First-principles data

Within GGA-PBEsol, ordered Sr0.5Ca0.5F2 in P4/mmm (biaxially strained by -3% in the (001) plane, cell otherwise fixed) is found to have an electron effective mass of 0.58 m0. Within r2SCAN meta-GGA, PbIn2Te4 in I422 (on the lattice of BaIn2Te4) is found to have an electron effective mass of 0.20 m0. TiMoSnS6 in R3 was studied in BEEF-vdW (remark: doubtful: the gap is so narrow that the bands may be inverted), where its electron effective mass equals 1.79 m0. BaMgAsH in P4/nmm was studied in SCAN+rVV10, where its electron effective mass equals 0.59 m0. Mg2Zn3Se4Te in Imm2 was studied in GGA-PBEsol, where its electron effective mass equals 0.13 m0. Mg2ZrSiO6 in R3 was studied in HSE06 hybrid DFT, where its electron effective mass equals 1.56 m0. Within mBJ, Ta2O5 in Pbam (+2% uniaxial strain along [100], other dimensions held) is found to have an electron effective mass of 0.83 m0. Within HSE06+D3(BJ), C2H9N11O8 in C2/c (pressure: 1.5 GPa) is found to have an electron effective mass of 4.68 m0. Within MS-B86bl, C10H9IN2O in P-1 (remark: doubtful) is found to have an electron effective mass of 3.28 m0. ZnO (zinc oxide) (+1.5% shear, axes [11-20] and [1-100]) was studied in GGA-PBEsol, where its electron effective mass equals 0.14 m0. As measured, unstrained ZnO (P63mc) has an electron mass of 0.3 m_e. Within r2SCAN meta-GGA, AuPbTeF in P4/nmm is found to have an electron effective mass of 0.28 m0. Mg2Y2MnS6 in C2/m was studied in GGA-PBEsol, where its electron effective mass equals 0.50 m0.